First-principles data

Crystal	Space group	Case	Method	Remark	Result	expt.
HfV₄C₃	P6₃/mmc, hexagonal	at p = 5 GPa	DFT-PBEsol	-	volume 10.7 Å³/atom	-
GeSe2O6	P21/c	-	HSE06@PBE	-	calculated band gap 5.69 eV	band gap 5.27 eV (powder, optical diffuse reflectance)
Ni₈GeSi₇	Cm, monoclinic	(001) in-plane biaxial strain of -0.5%	MACE-MPA-0 (machine-learned potential)	-	energy relative to the unstrained cell 0.391 meV/atom; mean in-plane stress, positive in tension -1.026 GPa	-
TiWN₂	P-6m2, hexagonal	at p = 4 GPa	rSCAN	-	mean Fermi velocity 2.304 10⁵ m/s	-
Ba₃ZrTi₂O₉	P-3m1, trigonal	[0001]–[1-100] shear strain: +4.5%	DFT-PBEsol	-	hole mass (harmonic mean over directions) 1.180 m_e; energy relative to the unstrained cell 9.232 meV/atom; shear stress 5.013 GPa	-
GeSi7	P-43m	+1% uniaxial strain along [111]	MACE-MPA-0 (machine-learned potential)	-	energy relative to the unstrained cell 0.937 meV/atom; uniaxial stress, positive in tension 1.468 GPa	-
Al₃PAsSb	P3m1, trigonal	-1% uniaxial deformation along [11-20]	DFT-PBE	-	volume 24.6 Å³/atom	-
Ga₃AlP₃Sb	Amm2, orthorhombic	-	DFT-PBE	without LO-TO splitting	highest zone-center phonon frequency 428 cm-1	-
AgCuSn	I4mm, tetragonal	at p = 16 GPa	LAK	-	density of states within about 0.2 eV of the Fermi level 0.238 states/eV per atom; mean Fermi velocity 11.28 10⁵ m/s	-
Sr2ZrNbO6	P4/mmm	-	DFT-PBEsol	-	volume 13.5 Å³/atom	-
InGaSb2	P3m1	-	r2SCAN+rVV10	-	lowest optical phonon at the zone centre (negative if imaginary) 29.64 cm⁻¹	-
Si6C5Ge	P3m1	-	r2SCAN+rVV10	doubtful	density of states within about 0.4 eV of the Fermi level 0.132 states/eV per atom	-
GeC₇	P-43m, cubic	(001) in-plane biaxial strain of +1%	DFT-PBE	-	mean electron effective mass 0.42 m_e	-
Sc₃Zn₂InO₈	Cm, monoclinic	(010) in-plane biaxial strain of +1%	DFT-PBE	-	lattice constant a 18.05 Å; lattice constant b 3.378 Å; lattice constant c 6.005 Å; density 4.638 g/cm³; mean distance to the nearest neighbour 2.052 Å; shortest distance from Zn to its first shell of neighbours 2.000 Å	-
Nb₂NiS₅	-	two-dimensional (2D) nanosheet	DFT-PBE	-	calculated band gap 0.00 eV	-
WSeS	P-6m2, hexagonal	-1.5% uniaxial deformation along [11-20]	GFN1-xTB (tight binding)	-	hole mass (harmonic mean over directions) 0.747 m_e; energy relative to the unstrained cell 2.481 meV/atom; uniaxial stress, positive in tension -3.027 GPa	-
PtCuIr	F-43m, cubic	-	PET-OMat-S (machine-learned potential)	-	longitudinal speed of sound in a polycrystal 3.788 km/s; transverse speed of sound in a polycrystal 1.291 km/s; elastic Debye temperature 174.3 K	-
α-GeSe	-	-	DFT-HSE06	-	calculated band gap 1.12 eV	band gap 1.2 eV (optical)
BN	P-6m2, hexagonal	-	GFN1-xTB (tight binding)	-	volume 9.3 Å³/atom	BN (F-43m): volume 5.91 Å³/atom (diffraction)
Ir₃Ni₅	Cmm2, orthorhombic	-	DFT-PBEsol	-	mean distance to the nearest neighbour 2.493 Å; lattice constant a 5.191 Å; lattice constant b 7.243 Å; lattice constant c 5.067 Å; mean distance from the Ni site to its 12 nearest neighbours 2.559 Å	-
Sn₂PbSeTe₂	P3m1, trigonal	-	GLLB-SC	-	mean electron effective mass 0.17 m_e	-
KSrLaTeO6	F-43m	-	PBE+D3	-	calculated smallest direct gap 2.208 eV	-
cubic TiS₂	-	at p = 6 GPa	PET-OMAD-S (machine-learned potential)	-	volume 16.8 Å³/atom	TiS2 (C2/m) at ambient pressure: volume 39.12 Å³/atom (diffraction)
β-CuCl	-	+2% uniaxial deformation along [1-100]	GFN1-xTB (tight binding)	without LO-TO splitting	highest zone-center phonon frequency 254 cm-1	unstrained CuCl (F-43m): highest zone-centre phonon 166 cm⁻¹ (4.2 K, inelastic neutron scattering)
beta-Ge3N4	P63/m	-	DFT-PBEsol	-	density 5.258 g/cm³; mean distance to the nearest neighbour 1.836 Å; lattice constant a 8.051 Å; lattice constant c 3.082 Å; mean distance from the Ge site to its 4 nearest neighbours 1.840 Å	a = 8.038, c = 3.074 Å (β); Ge3N4 (phase not stated): density 5.25 g/cm³ (300 K)
ZrTi₃Si₃Ge	Pm, monoclinic	-	LDA (VWN)	-	density of states within about 0.2 eV of the Fermi level 0.313 states/eV per atom	-
WMo₃S₈	P-6m2, hexagonal	-	PET-OMat-S+D3(BJ) (machine-learned potential)	-	volume 17.5 Å³/atom	-
Fe₇Pt₈Co	Cmmm, orthorhombic	-	DFT-PBEsol	-	density 15.63 g/cm³; mean distance to the nearest neighbour 2.647 Å; lattice constant a 10.74 Å; lattice constant b 14.85 Å; lattice constant c 2.678 Å; mean distance from the Co site to its 12 nearest neighbours 2.653 Å	-
NiSnH₃	Cmcm, orthorhombic	-	WC	-	density of states within about 0.2 eV of the Fermi level 0.139 states/eV per atom	-
3R-WS₂	R3m, rhombohedral	[1-100]–[0001] shear strain: +3.6%	GFN1-xTB (tight binding)	without LO-TO splitting	highest zone-center phonon frequency 445 cm-1	unstrained WS2 (P63/mmc): highest zone-centre phonon 438.3 cm⁻¹ (powder, 300 K, infrared reflectance)
K2NiF4-type Ba₂ZrO₄	-	-	PET-MAD-S 1.6 (machine-learned potential)	-	elastic constant C44 50.04 GPa	-
InAl₃As₄	P-43m, cubic	+2.25% uniaxial deformation along [001], cell otherwise fixed	GW (G0W0 from PBE)	-	calculated band gap 1.65 eV	-